r²SCAN run on Sn₄Rh₃ [R-3m, no. 166], (10-11) surface plane, 3.5 Å film finished: mean distance to the nearest neighbour = 2.593 Å, distance between the film's outermost nuclei = 2.225 Å, shortest distance between two atoms = 2.572 Å
r²SCAN run on MoTa₃C₂ [P3m1, no. 156], neutral C vacancy (next to 3 Mo and 3 Ta), 24-atom cell finished: density of states within about 0.4 eV of the Fermi level = 0.464 states/eV per atom
SCAN run on Sc6CuTe2 [P-62m], neutral Cu-on-Te antisite, 27-atom cell finished: density of states within about 0.4 eV of the Fermi level = 1.168 states/eV per atom
GGA-PBEsol run on Ga₂AgAsSeS [C222₁, no. 20] finished: formation energy = -0.39 eV per atom
HISS run on clinoenstatite-type MgGeO₃ finished: computed widest gap near the Fermi level = 5.748 eV, computed gap between filled and empty levels = 5.748 eV [lab value: MgGeO3 (Pbca): optical gap 5.68 eV (polycrystal, 295 K, diffuse reflectance)]
LDA run on UGeTe [I4/mmm, no. 139], (100) surface plane, 6.1 Å film finished: computed band gap = 0.00 eV
PBEsol+D3 run on NiAs-type AlAs [P6₃/mmc, no. 194], Cu at the Al position, 16.7% Cu finished: density of states within about 0.4 eV of the Fermi level = 0.376 states/eV per atom
GGA-PBEsol run on In₂Cu₂PdPtZr₂ [P-4m2, no. 115], neutral antisite Zr on the Pd sublattice, 32-atom cell finished: density of states within about 0.4 eV of the Fermi level = 0.539 states/eV per atom
r²SCAN run on Bi₂SnBa₂ [Immm, no. 71], (001) surface plane, 5.1 Å film finished: surface energy = 0.72 J/m²
BLYP run on ordered In₀.₇₅Ga₀.₂₅SeTe [P1, no. 1] finished: mean electron effective mass = 0.20 electron masses
LDA run on Nb2WSe2Te4 [P3m1], neutral Nb vacancy (site 2 of 2), 36-atom cell finished: density of states within about 0.4 eV of the Fermi level = 0.516 states/eV per atom
r²SCAN-L run on Nb5Te4 [I4/m] finished: density of states within about 0.4 eV of the Fermi level = 0.639 states/eV per atom
HSE06 run on ordered Hf₀.₆Zr₀.₄Se₂, neutral Se vacancy (site 3 of 5) in a sheet, 30-atom cell (remark: doubtful: the k-mesh, or the interpolation on it, may be too coarse) finished: net spin moment of the cell = 0.000 μB, largest spin moment on one atom = 0.048 μB
HISS run on OsCrTlO₆ [P312, no. 149], (11-20) surface plane, 7.6 Å film finished: electron affinity = 6.46 eV
r²SCAN+rVV10 run on ScLuLa₂O₆ [P3m1, no. 156], (11-20) surface plane, 3.7 Å film finished: computed smallest direct gap = 3.046 eV
GGA-PBEsol run on Ga₅AuTi₆ [Immm, no. 71] finished: formation energy = -0.53 eV per atom
r²SCAN run on ZrMgLi₂S₄ [P2/m, no. 10] finished: hole mass (harmonic mean over directions) = 0.641 m_e, shear modulus (Hill average) = 37.65 GPa, Young's modulus (Hill average) = 92.71 GPa, Poisson's ratio (Hill average) = 0.231, longitudinal speed of sound in a polycrystal = 6.015 km/s, transverse speed of sound in a polycrystal = 3.557 km/s
HSE06 run on VF3 [Pnma], (001) surface, 7.8 Å film (remark: doubtful: it includes the strain energy of another functional's geometry) finished: surface energy = 0.89 J/m²
rev-vdW-DF2 run on HfCuGaAl [Pmmm], In substituting for Ga, 1 in 8 finished: density of states within about 0.4 eV of the Fermi level = 0.359 states/eV per atom
GGA-PBEsol run on AuNi₃Sb₈ [R-3, no. 148] finished: elastic constant C33 = 147.8 GPa, elastic constant C44 = 52.46 GPa, Poisson's ratio (Hill average) = 0.304, longitudinal speed of sound in a polycrystal = 4.242 km/s, transverse speed of sound in a polycrystal = 2.252 km/s, elastic Debye temperature = 271.4 K
HSE06+D3(BJ) run on Hf4S3Se3Te2 [Cm], P substituting for Se (site 2 of 3), 1 in 6 finished: density of states within about 0.4 eV of the Fermi level = 0.111 states/eV per atom
PET-OMat-S (machine-learned potential) run on Sc2FePt [P4/mmm] finished: bulk modulus = 124 GPa
HISS run on AgSn5 [Fmmm], neutral Sn vacancy (site 2 of 3), 24-atom cell finished: density of states within about 0.4 eV of the Fermi level = 0.374 states/eV per atom
GGA-PBEsol run on Bi₂La₃S [P-3m1, no. 164], P at the S position, 1 in 4 finished: density of states within about 0.4 eV of the Fermi level = 0.353 states/eV per atom